Computed values

LaMnAu2 [P4/mmm], +1% biaxial strain in the (001) plane; PET-OMat-S (machine-learned potential); V/N: 21.6 Å³/atom
Cu2O (copper(I) oxide) [R-3m], +1.2% uniaxial strain along [1-100]; PET-OMAD-S (machine-learned potential); V/N: 21.3 Å³/atom [measured: unstrained Cu2O (Pn-3m): volume = 12.96 Å³/atom (diffraction)]
GeBi2Se2Te2 [I-4m2]; optB86b-vdW; V/N: 31.1 Å³/atom
GaSb (gallium antimonide), -1.5% uniaxial strain along [110]; GGA-PBE; V/N: 29.8 Å³/atom
RuCo [R-3m]; GGA-PBEsol (remark: not the ground state); V/N: 11.9 Å³/atom
CsRbLu2Se4 [P1]; GGA-PBE; V/N: 30.9 Å³/atom
HfWO4 [Pc], +2% uniaxial strain along [001]; PET-OMat-S (machine-learned potential); V/N: 11.7 Å³/atom
orthorhombic nickel germanide, +0.8% uniaxial strain along [100]; r²SCAN; V/N: 13.3 Å³/atom [measured: unstrained NiGe (Pnma): volume = 13.40 Å³/atom (diffraction)]
TaNbC2 [R-3m]; GGA-PBEsol; V/N: 11.1 Å³/atom
IrCoGeSi [P21], +1.5% uniaxial strain along [100]; GGA-PBE; V/N: 13.4 Å³/atom
MgZrO3 (magnesium zirconate) [Amm2]; GGA-PBEsol; V/N: 14.0 Å³/atom
Hf3CoNiSi3 [Amm2]; GGA-PBE; V/N: 15.3 Å³/atom